Simulation summary

Sc₆Co₂Sn (Immm) | PBE | volume: 20 Å³ per atom
K₂SbCl₆ (P1̄) | r²SCAN | volume: 30 Å³ per atom
Sr₂CdAs₂ (Cmc2₁) | r2SCAN+rVV10 | volume: 29 Å³ per atom [measured: volume 28.52 Å³/atom (150 K, diffraction)]
Zr₂TiB₆ (P6/mmm) | r²SCAN | volume: 10 Å³ per atom
Cs₂PdBi₂ (Cmcm) | r²SCAN | volume: 45 Å³ per atom
BaZnSb2 (I4/mmm) | r2SCAN+rVV10 | volume: 30 Å³ per atom
half-Heusler NbRhSn | PBE | volume: 20 Å³ per atom [measured: volume 19.21 Å³/atom (diffraction)]
CuAlCl4 (P3121) | r2SCAN+rVV10 | volume: 24 Å³ per atom [measured: CuAlCl4 (Pna21): volume 25.06 Å³/atom (293 K, diffraction)]
Li₁₂Ca₄La (P6̄m2) | r²SCAN | volume: 28 Å³ per atom
CsVCl3 (P63/mmc) | r2SCAN+rVV10 | volume: 26 Å³ per atom [measured: volume 26.79 Å³/atom (diffraction)]
KPbVO4 (P-3m1), no spin | r2SCAN+U | volume: 16 Å³ per atom
AuIn₂ (R3̄m) | r²SCAN | volume: 25 Å³ per atom [measured: AuIn2 (Fm-3m): volume 22.91 Å³/atom (diffraction)]